compound; symmetry; system; theory; incompressibility [GPa]; observed
TbB4; P4/mbm; -; PBE; 180; bulk modulus 176.1 GPa (powder, 295 K, diamond-cell XRD to 10 GPa)
Gd2 Ge2 Ru1; C2/m, #12; -; r²SCAN; 96; -
Cr1 N4 Si1 V1; Imma, #74; -; r²SCAN; 288; -
double perovskite strontium copper tellurate; -; -; r²SCAN; 133; -
As1 Cu1 Si1 Zr1; P4/nmm, #129; -; r²SCAN; 133; -
Cd1 Hf1; Pm-3m, #221; -; r²SCAN; 111; -
Fe2 Si2 Zr1; I4/mmm, #139; NSP calculation; r²SCAN; 197; -
Au1 Bi1 Ni1 Sn1; P21/m, #11; -; r²SCAN; 95; -
NaTaN2; R-3m; -; r²SCAN; 147; -
Li2 Mg1 O2; P-3m1, #164; -; r²SCAN; 117; -
C32 F21 K7 Si3; P1, #1; -; r2SCAN+rVV10; 65; -
Al1 Au1 Nb1; P63/mmc, #194; -; r²SCAN; 170; -
LaYS2; R-3m; -; PBE; 87; -
Ir1 Pb1; P63/mmc, #194; -; r²SCAN; 144; -
monoclinic potassium hexabromorhenate; P21/c, #14; -; r2SCAN+rVV10; 17; -
Be1 Ni1 Si2 Y1; I-4m2, #119; -; r²SCAN; 131; -
Sc2RuB6; Pmma; -; PBE; 220; -
half-Heusler MnNiSb; F-43m, #216; -; r²SCAN; 111; -
Al(OH)F2; Cc; -; r²SCAN; 67; -
Hf2 Hg1 Se1; P63/mmc, #194; -; r²SCAN; 118; -
CaTi2B6; P6/mmm; -; PBE; 196; -
Ti1 U2; P6/mmm, #191; -; r²SCAN; 138; -
Cl2 Li1 Lu1; P63/mmc, #194; NSP calculation; r²SCAN; 43; -
B6 Mo1 Nb1 Zr1; R-3m, #166; -; PBE; 272; -
Hf1 Mo1 V1; Imma, #74; -; PBE; 175; -
Bi1 F3 P6; P-1, #2; -; r2SCAN+rVV10; 40; -
Cu4 In1 Y1; F-43m, #216; -; r²SCAN; 116; -
ordered W0.75Mo0.25Si2; C222, #21; -; r²SCAN; 232; -
Al3 Fe1 O6; Pc, #7; -; r2SCAN+U; 243; -
Cl1 O4 Sb3; P2/c, #13; -; r2SCAN+rVV10; 43; -
CsEuI3; Pnma; -; r2SCAN+rVV10; 15; -
Ni2 Pb1 Y2; Cmmm, #65; -; r²SCAN; 82; -